DFT results

| crystal | space group | case | method | volume [Å3/atom] | observed |
|---|---|---|---|---|---|
| zinc-blende BeSe | F4̄3m | P = 6 GPa | GGA-PBEsol | 15.9 | - |
| PdSe | P42/mmc | - | GGA-PBE | 22.7 | PdSe (P42/mbc): volume = 19.50 Å³/atom (153 K, diffraction) |